Task: estimate the r2SCAN+D3(BJ)-ATM result for corundum Ir$_{2}$O$_{3}$.
Answer: volume 11 Å³/atom

Q: What does PBEsol give for Ba2ScBiO6 (R-3) (-1% biaxial strain in the (0001) plane)?
A: The volume is 14 Å³/atom.

Q: What does LDA give for hexagonal TaVN$_{2}$ (P-6)?
A: The volume is 10 Å³/atom.

Q: What does r2SCAN+SOC give for tetragonal ordered Cd$_{0.5}$Zn$_{0.5}$Se (I-42d)?
A: The volume is 26 Å³/atom.

Q: What does MS-B86bl give for rhombohedral ZrAl$_{3}$ (R-3m)?
A: The volume is 17 Å³/atom.
Experiment gives ZrAl3 (I4/mmm) a volume of 17.28 Å³/atom (diffraction).

Task: estimate the HSE12 result for tetragonal BaAuGe$_{3}$ (I4mm).
Answer: volume 23 Å³/atom

Task: estimate the PBEsol result for tetragonal FrGaO$_{2}$ (I-42d).
Answer: volume 18 Å³/atom

Task: estimate the PBEsol result for orthorhombic In$_{2}$Al$_{2}$N$_{3}$As (Cmm2) (at 3 GPa).
Answer: volume 15 Å³/atom

Task: estimate the r2SCAN+rVV10 result for tetragonal Mg$_{3}$GeSe$_{4}$ (I-42m).
Answer: volume 27 Å³/atom

Task: estimate the r2SCAN result for cubic ordered Mg$_{0.5}$Cd$_{0.5}$In$_{2}$O$_{4}$ (F-43m).
Answer: volume 13 Å³/atom

Task: estimate the PBEsol result for hexagonal CsBeAs (P6$_{3}$/mmc).
Answer: volume 26 Å³/atom

Q: What does r2SCAN give for triclinic ordered Cs$_{0.5}$Rb$_{0.5}$HSe (P1)?
A: The volume is 32 Å³/atom.